rocksalt YbSe [Fm-3m, No. 225] by HSE06+D3 → bulk modulus 56 GPa; vs lab value: bulk modulus = 61 GPa (powder, high-pressure X-ray diffraction)
BaTiSi3O9 [P-6c2, No. 188] by r2SCAN+rVV10 → bulk modulus 124 GPa; vs lab value: bulk modulus = 117.9 GPa (benitoite, low-pressure hexagonal, single crystal, single-crystal X-ray diffraction compression)